Computed values

double perovskite Sr<sub>2</sub>YTaO<sub>6</sub>, based on the r²SCAN-rVV10 crystal structure | r2SCAN | electronic permittivity 4.04
X2 phase Y<sub>2</sub>SiO<sub>5</sub> | RPBE | electronic permittivity 3.44; vs measured: electronic permittivity = 3.12 (middle principal value, infrared generalized ellipsometry)